Simulation summary

DFT (r2SCAN) gives Zr3BeO (Cmcm) an enthalpy of formation of -1.27 eV atom⁻¹. r2SCAN, from the Fermi surface predicts that CaBi3O7 (Pnma) has a mean intraband plasma frequency of 1.51 eV. hybrid DFT (HSE06) predicts that Cu2InAlSe2S2 (P1) has an average volume per atom of 21.6 Å³/atom. DFT (r2SCAN) predicts that the (10-12) facet of ZrY2N3 (P-3m1, trigonal) has a surface energy σ of 1.27 J m-2. r2SCAN+rVV10, for the best-conducting or the mean polarisation predicts that InNi4Sb (P-6m2, hexagonal) (remark: above a zero of ε1 at 2.35 eV that is too damped to count) has a lowest plasmon energy (best-conducting or mean polarization) of 14.53 eV. r2SCAN, with independent particles predicts that ZrYN2 (R-3m, rhombohedral) has a film extinction coefficient at 365 nm of 0.61 and a film refractive index at 365 nm of 2.26. r2SCAN+rVV10 predicts that SnInSb (P3m1, trigonal) has an intermediate principal plasma energy normalized to the largest of 0.94, a solar absorptance of a flat surface of 21 %, a visible light transmission (VLT) at 200 nm film thickness of 0.00 %, a plasmonic figure of merit −ε′/ε″ at 555 nm of 1.11, a reflectance (555 nm) of 78 % and a reflectance difference between polarizations at 555 nm of 1 points. DFT (r2SCAN) gives PbTlCs (Cm, monoclinic) an average volume per atom of 44.8 Å³/atom. DFT (r2SCAN) predicts that Ti4O5 (I4/m, tetragonal) has a theoretical band-gap energy of 0.00 eV. r2SCAN+rVV10 predicts that KBaCu2Te4 (I4mm) has an average volume per atom of 28.7 Å³/atom. DFT (r2SCAN) predicts that In2Zn3Se6 (R3, rhombohedral) has a maximum directional lattice thermal conductivity at 300 K from the Boltzmann transport equation with r2SCAN of 4.37 W m-1 K-1. r2SCAN+rVV10 predicts that the (111) facet of diarsenic pentaselenide (As2Se5) (Fdd2, orthorhombic) (remark: may be polar) has a surface energy σ of 0.32 J m-2. DFT (r2SCAN) predicts that the (10-1) facet of TlAgSe2O8 (C2/m, monoclinic) has a VBM depth below vacuum of 7.22 eV. r2SCAN+U+rVV10 gives FeLa3O6 (Cmc21, orthorhombic) a magnetic moment of 0.50 μB/atom. r2SCAN+rVV10 gives chalcopyrite CuInS2 (I-42d) a magnetic moment of 0.00 μB/atom. PBE0, of the electrons alone, at long wavelengths predicts that α-gallium sesquioxide has a refractive index anisotropy (Δn) of 0.029 and an optical refractive index of 1.956. When Ga2O3 (R-3c) is measured, the refractive index is 2.01 (film, 269 nm, at 633 nm, spectroscopic ellipsometry). r2SCAN+rVV10 gives the (121) facet of olivine-type ScLiSiO4 a surface energy σ of 1.44 J m-2. DFT (r2SCAN) predicts that Nb8Fe (Fmmm) has a magnetic moment of 0.00 μB/atom. DFT (r2SCAN) gives Zr2Y2N3 (C2/m, monoclinic) a superconducting gap variation across the Fermi surface (r2SCAN, SOC-corrected where applicable) of 177 %, an intrinsic London penetration depth from r²SCAN, with any correction for spin-orbit coupling of 85 nm, a ξ_clean (r²SCAN, incl. spin-orbit coupling correction, if any) of 897 nm, an electron–phonon coupling constant times mean square phonon energy (r2SCAN, including any spin–orbit correction) of 503 meV² and an α²F-weighted log-average phonon energy from r2SCAN, including any correction for SOC of 29.1 meV. hybrid DFT (HSE06) gives SnZnK2Te4 (I-42m, tetragonal) a theoretical smallest valence-to-conduction band separation at the same k-point of 1.60 eV. DFT (r2SCAN) gives B19 IrMo (Pmma, orthorhombic) an enthalpy of formation of -0.34 eV atom⁻¹. HSE06 with spin-orbit coupling gives SnSr2 (Pnma, orthorhombic) a DOS effective mass of electrons in the n region of 0.35 m_0 and a theoretical minimum direct gap minus fundamental gap of 0.00 eV. r2SCANh, of the electrons alone, at long wavelengths predicts that stannite-type CZGeS has a refractive index anisotropy (Δn) of 0.117 and an optical refractive index of 2.635. Measurements on Cu2ZnGeS4 (phase not stated) find a refractive index of 2.65 (at 886 nm, at photon energy 1.4 eV). the Bethe-Salpeter equation for an X-ray absorption spectrum (on r2SCAN's bands) gives LuYO4 (Cm, monoclinic) (element: O, site: O3) (remark: at one of O's 4 sites) an O K-edge XANES first-peak cross section (BSE) of 5.45 Mb. DFT (r2SCAN) gives the (111) facet of CdNi6Y12 (Im-3, cubic) a surface energy σ of 1.13 J m-2. r2SCAN+rVV10 gives L-Mg2NF a compression modulus of 115 GPa. r2SCAN+U gives ZnMnSn2O6 (R3) an enthalpy of formation of -1.89 eV atom⁻¹. phonons alone in r2SCAN, at 300 K gives B27-titanium monoboride an electron MFP at 300 K from r²SCAN of 7.3 nm. DFT (r2SCAN) predicts that In3Nb13 (Amm2, orthorhombic) has a magnetic moment of 0.00 μB/atom. DFT (r2SCAN) gives Zr3ON (C2/m, monoclinic) a magnetic moment of 0.00 μB/atom. r2SCAN+U, with HSE06's ε∞ gives CoNa2GeO4 (Pc, monoclinic) a static relative permittivity of 5.9. DFT (r2SCAN) gives La2Rh5Cu5 (Cmmm) an enthalpy of formation of -0.29 eV atom⁻¹.